Q: What does PBE+D3(BJ) give for P substituting for Se in ZrSnS2Se2 [P2/m] (12.5% P)?
A: The DOS within ~0.4 eV of EF is 0.240 states/eV per atom.

Q: What does r2SCAN meta-GGA give for a (010)-oriented surface of InGaAlAs3 (indium gallium aluminum arsenide) [No. 44] (thickness t = 6.2 Å)?
A: The surface energy γ is 0.7 J/m^2.

Q: What does rev-vdW-DF2 give for the Hf_Ta defect (next to 7 Ge and 3 Si) in Ta3Ge5Si [No. 5] (substituted fraction x = 1/9)?
A: The DOS within ~0.4 eV of EF is 0.302 states/eV per atom.

Q: What does DFT (PBE) give for B substituting for C in a sheet of C (3.12% B) (remark: doubtful)?
A: The vacuum work function is 5.0 eV.

Task: estimate the DFT (PBEsol) result for the neutral V_Si defect (site 7 of 11) in Ge3Si11 [No. 160] (periodic cell with 42 atoms).
Answer: calculated energy gap between occupied and unoccupied states 0.000 eV

As measured, LaNi2Si (R-3m) has a volume of 17.63 Å³/atom (293 K, diffraction).
Q: What does DFT (PBEsol) give for LaNi2Si [R-3m]?
A: The atomic volume is 17 Å³/atom.

Q: What does PBEsol+D3 give for the (10-10) surface of wurtzite InN [P63mc] (9.3 Å film)?
A: The surface energy γ is 1.6 J/m^2.

Q: What does DFT (PBEsol) give for BaPbLaPO6 [No. 216]?
A: The ⟨ε∞⟩ is 5.765, the static refractive index n(0) averaged over directions is 2.401 and the Δn (ne − no) is 0.000.

Q: What does r2SCAN meta-GGA give for the Ga_Zn defect (site 1 of 2) in ordered Mg0.5Zn0.5Te [No. 160] (substituted fraction x = 1/8) (remark: doubtful: the moment doesn't fit the electron count, so bands are partly filled on this k-mesh)?
A: The total spin moment per cell is 0.596 μB and the highest spin magnetic moment among all atomic sites is 0.139 μB.

Task: estimate the WC result for ordered K0.5Na0.5MgAs [No. 25] (with -1.5% equibiaxial strain applied parallel to (100)).
Answer: calculated widest DOS gap near the Fermi level EF 1.037 eV and calculated energy gap between occupied and unoccupied states 1.037 eV

Q: What does DFT (PBE) give for C substituting for N (next to 2 Al and 4 Sc) in AlSc4N5 [I4/m] (1 in 15) (remark: doubtful: it includes the strain energy of another functional's geometry)?
A: The energy of substitution is 3.7 eV.

Task: estimate the r2SCAN meta-GGA result for the neutral V_W defect (site 2 of 2) in NbW3Se8 (niobium tungsten selenide) [No. 187] (36-atom host supercell, chemical potentials taken from the elemental phases) (remark: doubtful: it includes the strain energy of another functional's geometry).
Answer: energy of formation 5.0 eV

Q: What does r2SCAN meta-GGA give for a (101)-oriented surface of VSb2 (vanadium antimonide) [No. 140] (thickness t = 8.4 Å) (remark: doubtful: it includes the strain energy of another functional's geometry)?
A: The surface energy γ is 0.7 J/m^2.

Q: What does DFT (PBEsol) give for the Cl_S defect in a sheet of TaS2 (tantalum sulfide) (substituted fraction x = 1/24)?
A: The unit-cell parameter a is 3.340 Å, the thickness between the outermost atoms is 3.251 Å, the mean distance between the dopant and its 3 nearest neighbours is 2.657 Å and the areal strain based on area per atom is 0.724 %.

Q: What does DFT (PBEsol) give for a neutral N interstitial in w-BN [P63mc] (36-atom cell)?
A: The total spin moment per cell is 1 μB and the highest spin magnetic moment among all atomic sites is 0.383 μB.

Q: What does HSEsol give for a 2D form of PbHgSeTe [No. 186] (layer count 2) (remark: doubtful: the step to a band edge, which was taken from another method's bands, may not hold here)?
A: The calculated band gap is 0.5 eV.